According to HSE06 with spin–orbit coupling, BiSbS₃ (No. 62) has an intrinsic electrical conductivity divided by the relaxation time at 900 K of 0.0023 ×10¹⁸ per Ω m s. According to r2SCAN with spin–orbit coupling, free carriers (electrons) in Cs₂PtH₆ (No. 225) has a thermopower S with 1e+18 carriers/cm³ at 300 K of -597 uV/K, a thermopower S with 1e+19 carriers/cm³ at 300 K of -400 uV/K, a thermopower S with 1e+20 carriers/cm³ at 300 K of -210 uV/K and a thermopower S with 1e+21 carriers/cm³ at 300 K of -70 uV/K. According to HSE06 with spin–orbit coupling, hole carriers in SbSiTe₃ (No. 148) has a thermopower S with 1e+18 carriers/cm³ at 900 K of 242 uV/K, a thermopower S with 1e+19 carriers/cm³ at 900 K of 414 uV/K, a thermopower S with 1e+20 carriers/cm³ at 900 K of 231 uV/K and a thermopower S with 1e+21 carriers/cm³ at 900 K of 78 uV/K. According to HSE06 with spin–orbit coupling, free carriers (electrons) in Sr₂SnSbP (No. 11) has a thermopower S with 1e+18 carriers/cm³ at 900 K of -453 uV/K, a thermopower S with 1e+19 carriers/cm³ at 900 K of -311 uV/K, a thermopower S with 1e+20 carriers/cm³ at 900 K of -163 uV/K and a thermopower S with 1e+21 carriers/cm³ at 900 K of -97 uV/K. According to r2SCAN, Sr3SmRhO6 (R-3c) has an ω_LO,max of 585 cm^-1. At the r2SCAN+rVV10 level, HfSeS (No. 156) shows a maximum phonon frequency of 316 cm^-1, a maximum longitudinal phonon frequency at the Gamma point of 316 cm^-1, a mean phonon frequency of 177 cm^-1, a first-moment Debye temperature of 339 K, a largest gap in the vibrational density of states (VDOS) of 0 cm^-1 and a zero-point energy (ZPE) of 32.9 meV per atom. According to r2SCAN+rVV10, BaSrMgP₂ (No. 36) (calculated at 300 K) has a median mean free path (MFP) of heat-conducting phonons of 44 nm, a median phonon group velocity (heat-carrying modes) of 2.3 km s⁻¹ and a median lifetime of heat-carrying phonons of 19 ps. According to PBEsol with spin–orbit coupling, Sc4C2SbSe (P-6m2) has an a-axis resistivity at 300 K of 41 μΩ cm and a ρ (I ∥ c) at 300 K of 460 μΩ cm. At the r2SCAN level, Ba₆O₅F (No. 12) shows an rms displacement of F along the a axis at 298 K of 0.122 Å, a u_rms(F) along b at 298 K of 0.119 Å and an rms displacement of F along c at 298 K of 0.122 Å. According to r2SCAN, AgScSe₂ (No. 19) (calculated at 300 K) has a median mean free path (MFP) of heat-conducting phonons of 5.9 nm, a median phonon group velocity (heat-carrying modes) of 1.7 km s⁻¹ and a median lifetime of heat-carrying phonons of 4.6 ps. According to r2SCAN, Na₃MoO₃F₃ (No. 146) has an ω_LO,max of 937 cm^-1. According to r2SCAN, Na3BS3 (C2/c) has a distance between the nearest boron and sulfur atoms of 1.83 Å and a distance between the nearest sodium and sulfur atoms of 2.77 Å. According to r2SCAN+U and HSE06, Fe₂Cr(PO₄)₃ (No. 167) has a static ε_r of 9.3. At the r2SCAN level, Ag₂GaAlO₄ (No. 164) shows an ε_inf of 5.45, a vibrational part of the static dielectric constant of 4.89, a refr. index of 2.33, a refractive index anisotropy (Δn) of 0.098, a reflectivity below the band gap of 0.160 and an electronic polarisability of 13.1 Å³ per formula unit. At the r2SCAN+U level, MnCrVO₄ (No. 74) shows an average volume per atom of 10.9 Å3/atom. At the r2SCAN level, ordered Ge₀.₅Si₀.₅ (No. 12) (remark: without LO-TO splitting) shows a top zone-centre optical mode of 495 cm^-1. When Ge0.5Si0.5 (diamond-type random alloy, Fd-3m) is measured, the highest zone-centre phonon is 490 cm⁻¹ (film, 300 K, Raman scattering).